Computed values

SrTeO$_{4}$ (strontium tellurate) [P2/c, monoclinic] by PBEsol → volume 14.5 Å³/atom [measured: SrTeO4 (Pbcn): volume = 15.40 Å³/atom (295 K, diffraction)]
Ga$_{5}$In$_{3}$N$_{6}$As$_{2}$ [P3m1, trigonal] by PBEsol → volume 15.3 Å³/atom
ZnTe [I4/m] by SevenNet-l3i5 (machine-learned potential) → volume 35.8 Å³/atom [measured: ZnTe (F-43m): volume = 28.22 Å³/atom (diffraction)]
Zr$_{4}$Mo$_{4}$Al$_{3}$Ga [Amm2, orthorhombic], -1.2% biaxial strain in the (001) plane by r2SCAN → volume 17.8 Å³/atom